| crystal | space group | system | functional | remark | result | expt. |
|---|---|---|---|---|---|---|
| PdSeS | P2_12_12_1 | - | HSE06 | - | calculated band gap 0.62 eV | PdSeS (alloy, Pbca): band gap = 0.65 eV |
| Cs2FeAuF6 | P4/mmm | - | r2SCAN with spin-orbit coupling in second variation | - | orbital moment of the most magnetic atom in r2SCAN 0.008 μB | - |
| La4Ni3O9 | Immm | - | r2SCAN | - | largest atomic moment 1.42 μB; magnetisation 0.00 T; size of the spin polarisation at Fermi level 0.0 %; lead of parallel spins over the best other order -51 meV per magnetic atom | - |
| Sr2P2TeS5 | P1 | - | r2SCAN+rVV10 | - | calculated band gap 2.33 eV | - |
| Ni3Pd3Te4 | Cm | - | r2SCAN | - | volume 18.1 Å³ per atom | - |
| VCl2·2H2O | C2/m | - | r2SCAN+rVV10 | - | formation energy -1.31 eV per atom | - |
| ScMnSb | P-62m | - | r2SCAN | - | largest atomic moment 3.68 μB; magnetisation 0.57 T; size of the spin polarisation at Fermi level 88 %; lead of parallel spins over the best other order 60 meV per magnetic atom | - |
| LiSr2IrO6 | I4/m | - | r2SCAN | - | volume 12.1 Å³ per atom | - |
| Tm2Ir3Al | R-3m | - | r2SCAN | - | formation energy -1.06 eV per atom | - |
| AgVCl4 | Fdd2 | - | r2SCAN+rVV10 | - | net magnetic moment 0.00 μB per atom | - |
| ThFe2Si2 | I4/mmm | ISPIN = 1 | r2SCAN | - | volume 15.6 Å³ per atom | - |
| Li2HfO3 | C2/c | - | r2SCAN0 | - | formation energy -3.05 eV per atom | formation enthalpy = -1774 kJ/mol (monoclinic, 298 K) |
| SrMnBr4 | P2/m | - | r2SCAN+U+rVV10 | - | largest atomic moment 4.59 μB; magnetisation 0.00 T; lead of parallel spins over the best other order -1 meV per magnetic atom | - |
| NaPrMn2O6 | R32 | - | HSE06 | 4f levels left out | calculated band gap 2.41 eV | - |
| TaNi6In | P4/mmm | - | r2SCAN | - | net magnetic moment 0.00 μB per atom | - |
| Ce2CoIn8 | P4/mmm | - | r2SCAN | - | volume 24.1 Å³ per atom | volume = 23.98 Å³/atom (diffraction) |
| NiMnF6 | Fm-3m | - | HSE06 | - | largest atomic moment 2.56 μB; magnetisation 0.54 T; lead of parallel spins over the best other order 27 meV per magnetic atom | NiMnF6 (phase not stated): saturation moment per atom = 0.569 μB (4.2 K) |
| LiTaTeO6 | P-42_1m | - | r2SCAN | - | formation energy -2.00 eV per atom | - |
| BaWON2 | Pc | - | r2SCAN | - | density 8.40 g/cm³; cohesive energy 6.04 eV/atom | - |
| GeAs2Te4 | R-3m | - | PBE | - | net magnetic moment 0.00 μB per atom | - |
| Co8Al | I4/mmm | - | r2SCAN | - | formation energy -0.07 eV per atom | - |
| YNi4Mn3O12 | Im-3 | - | r2SCAN | the magnetic order is undecided | net magnetic moment 0.40 μB per atom | - |
| Cs4NiAg2O2 | P4_2/mmc | - | PBE | - | density 4.07 g/cm³; energy above competing phases 89 meV/atom; cohesive energy 2.68 eV/atom | - |
| CaW2O7 | R-3m | - | HSE06 | - | formation energy -2.41 eV per atom | - |